DFT results

With HISS, we obtain for a neutral selenium vacancy defect (site 2 of 3) in a sheet of Hf2Pt2S3Se5 (supercell of 36 atoms) a calculated largest eigenvalue gap in the neighborhood of the Fermi level of 1.605 eV and a calculated energy gap between occupied and unoccupied states of 1.605 eV.

Calculations on a neutral He interstitial in BaMnWO6 in P312 (27-atom cell) with HSE06 yield a calculated largest eigenvalue gap in the neighborhood of the Fermi level of 3.685 eV, a calculated energy gap between occupied and unoccupied states of 3.685 eV, a net μ_spin per cell of 9 μB and a highest spin magnetic moment among all atomic sites of 2.760 μB.

With RS-DDH, we obtain for CaSn2S5 in Pmmn a calculated largest eigenvalue gap in the neighborhood of the Fermi level of 2.583 eV and a calculated energy gap between occupied and unoccupied states of 2.583 eV.

With PBEsol, we obtain for SnSi5C6 in C222 a calculated largest eigenvalue gap in the neighborhood of the Fermi level of 1.320 eV and a calculated energy gap between occupied and unoccupied states of 1.320 eV.

Calculations on H4NI in P4/nmm with LDA yield a calculated largest eigenvalue gap in the neighborhood of the Fermi level of 3.962 eV and a calculated energy gap between occupied and unoccupied states of 3.962 eV.

Calculations on a neutral Zn-on-Mg antisite (site 1 of 2) in Mg4CdZnO6 in C2/m (24-atom cell) with DD-PBE0 yield a calculated largest eigenvalue gap in the neighborhood of the Fermi level of 4.669 eV and a calculated energy gap between occupied and unoccupied states of 4.669 eV.

With HSE06, we obtain for a neutral lutetium vacancy defect in KLuW2O8 in C2/c (supercell of 48 atoms) (remark: doubtful) a calculated largest eigenvalue gap in the neighborhood of the Fermi level of 2.348 eV.

With PBEsol0, we obtain for Bi2S3O12 in C2/c a calculated largest eigenvalue gap in the neighborhood of the Fermi level of 6.850 eV and a calculated energy gap between occupied and unoccupied states of 6.850 eV.

In experiments on undoped La2Sn2O7 (pyrochlore, Fd-3m), the band gap is 4.5 eV. With HSE06, we obtain for a hydrogen atom occupying an oxygen lattice site (next to 4 La) in La2Sn2O7 in Fd-3m (1 in every 28 substituted) a calculated largest eigenvalue gap in the neighborhood of the Fermi level of 4.276 eV and a calculated energy gap between occupied and unoccupied states of 0.000 eV.

In the lab, undoped CuInSnS4 (alloy, Fd-3m) shows a band gap of 1.52 eV (UV-vis-NIR spectroscopy). With HSE06, we obtain for Te substituting for S (next to 1 Cu, 2 In and 1 Sn) in CuInSnS4 in Imma (1 in 16) a calculated largest eigenvalue gap in the neighborhood of the Fermi level of 0.841 eV and a calculated energy gap between occupied and unoccupied states of 0.841 eV.

Calculations on GaAl7P8 in P3m1 with HSE06 yield a calculated largest eigenvalue gap in the neighborhood of the Fermi level of 2.484 eV and a calculated energy gap between occupied and unoccupied states of 2.484 eV.

Calculations on a neutral Hg vacancy (site 3 of 3) in CdHg5S6 in P1 (24-atom cell) with HSE06+D3(BJ) yield a calculated largest eigenvalue gap in the neighborhood of the Fermi level of 1.470 eV, a calculated energy gap between occupied and unoccupied states of 0.340 eV, a net μ_spin per cell of 0.000 μB and a highest spin magnetic moment among all atomic sites of 0.168 μB.

Calculations on a bismuth atom occupying a calcium lattice site in CaWO4 in I4_1/a (1 in every 8 substituted) with r2SCAN0 yield a calculated largest eigenvalue gap in the neighborhood of the Fermi level of 4.492 eV, a calculated energy gap between occupied and unoccupied states of 0.000 eV, a net μ_spin per cell of 1 μB and a highest spin magnetic moment among all atomic sites of 0.202 μB.

Calculations on a neutral selenium vacancy defect in Tl2HgSe2 in P2_1/c (supercell of 30 atoms) with CAM-B3LYP (remark: doubtful: the k-mesh, or the interpolation on it, may be too coarse) yield a calculated largest eigenvalue gap in the neighborhood of the Fermi level of 3.519 eV and a calculated energy gap between occupied and unoccupied states of 3.519 eV.

With HSE06, we obtain for a neutral lead vacancy defect (site 1 of 3) in SrPb3Ti4O12 in Amm2 (supercell of 40 atoms) (remark: doubtful: it relaxed to a cell whose proportions differ from the given one's by over 8%) a calculated largest eigenvalue gap in the neighborhood of the Fermi level of 1.818 eV and a calculated energy gap between occupied and unoccupied states of 1.818 eV.

Experimentally, undoped Ag2CO3 (monoclinic, P21/m) has a band gap of 2.5 eV. Calculations on a lead atom occupying a silver lattice site in monoclinic Ag2CO3 (1 in every 12 substituted) with HSE06 yield a calculated largest eigenvalue gap in the neighborhood of the Fermi level of 1.900 eV and a calculated energy gap between occupied and unoccupied states of 0.000 eV.

With HSE06, we obtain for Mg6VZnO8 in P4/mmm (remark: doubtful) a calculated largest eigenvalue gap in the neighborhood of the Fermi level of 1.699 eV.

Calculations on a gallium atom occupying an aluminum lattice site in KNaAl2Si2 in P4mm (1 in every 16 substituted) with r2SCANh yield a calculated largest eigenvalue gap in the neighborhood of the Fermi level of 0.415 eV and a calculated energy gap between occupied and unoccupied states of 0.415 eV.

Measurements on undoped CdP2 (phase not stated) find a band gap of 2.02 eV. Calculations on an indium atom occupying a phosphorus lattice site (site 1 of 2) in orthorhombic CdP2 (1 in every 32 substituted) with HSE06 yield a calculated largest eigenvalue gap in the neighborhood of the Fermi level of 1.029 eV and a calculated energy gap between occupied and unoccupied states of 1.029 eV.

Calculations on a boron atom occupying a zinc lattice site in HgZnSe2 in P-4m2 (1 in every 8 substituted) with r²SCAN yield a calculated largest eigenvalue gap in the neighborhood of the Fermi level of 0.270 eV and a calculated energy gap between occupied and unoccupied states of 0.000 eV.

With DD-r2SCANH, we obtain for Y2Si2O7 in P2_1/m a calculated largest eigenvalue gap in the neighborhood of the Fermi level of 8.861 eV and a calculated energy gap between occupied and unoccupied states of 8.861 eV.

With HSE06, we obtain for a neutral tellurium vacancy defect (next to 4 Cd) in PbCd3Se2Te2 in Pm (supercell of 32 atoms) a calculated largest eigenvalue gap in the neighborhood of the Fermi level of 1.387 eV and a calculated energy gap between occupied and unoccupied states of 1.387 eV.

Calculations on In3BN4 in P-43m with HSE06 yield a calculated largest eigenvalue gap in the neighborhood of the Fermi level of 0.734 eV and a calculated energy gap between occupied and unoccupied states of 0.734 eV.

Experiment gives AgGa0.5In0.5Te2 (alloy, I-42d) a band gap of 1.16 eV (film, 295 K, optical absorption edge). With HLE16, we obtain for a neutral Ag-on-Ga antisite in Ag2InGaTe4 in I-42m (32-atom cell) a calculated largest eigenvalue gap in the neighborhood of the Fermi level of 0.540 eV and a calculated energy gap between occupied and unoccupied states of 0.000 eV.

With r2SCAN+D3(BJ)-ATM, we obtain for V2OF4 in P-1 a calculated largest eigenvalue gap in the neighborhood of the Fermi level of 0.916 eV and a calculated energy gap between occupied and unoccupied states of 0.916 eV.

Calculations on a neutral rubidium vacancy defect (site 3 of 3) in Rb3BiF6 in R3 (supercell of 30 atoms) with r²SCAN yield a calculated largest eigenvalue gap in the neighborhood of the Fermi level of 4.749 eV and a calculated energy gap between occupied and unoccupied states of 0.541 eV.

In experiments on undoped CaSnO3 (Pnma), the optical gap is 4.44 eV (at an unstated temperature). With HSE06, we obtain for Se substituting for O (next to 2 Ca and 2 Sn) in CaSnO3 in Pnma (1 in 24) a calculated largest eigenvalue gap in the neighborhood of the Fermi level of 3.087 eV and a calculated energy gap between occupied and unoccupied states of 3.087 eV.

Calculations on a neutral Ga-on-Al antisite (site 5 of 5) in Ga2Al5PAs6 in Cm (28-atom cell) with HSE06 yield a calculated largest eigenvalue gap in the neighborhood of the Fermi level of 2.013 eV and a calculated energy gap between occupied and unoccupied states of 2.013 eV.

Calculations on YAP (YAlO3) with HSE06 yield a calculated largest eigenvalue gap in the neighborhood of the Fermi level of 7.436 eV and a calculated energy gap between occupied and unoccupied states of 7.436 eV.

Calculations on a neutral Pb vacancy (site 2 of 6) in Pb8Se3Te5 in Pmm2 (32-atom cell) with r2SCAN+rVV10 yield a calculated largest eigenvalue gap in the neighborhood of the Fermi level of 0.715 eV and a calculated energy gap between occupied and unoccupied states of 0.000 eV.

Experimentally, undoped CuWO4 (triclinic, wolframite-related, P-1) has a band gap of 2.3 eV (300 K, optical absorption). With revM11, we obtain for a cadmium atom occupying a tungsten lattice site in triclinic CuWO4 (1 in every 4 substituted) (remark: not the ground state; doubtful) a calculated largest eigenvalue gap in the neighborhood of the Fermi level of 6.479 eV.

With r²SCAN, we obtain for GaAlAs2 in P3m1 a calculated largest eigenvalue gap in the neighborhood of the Fermi level of 1.290 eV and a calculated energy gap between occupied and unoccupied states of 1.290 eV.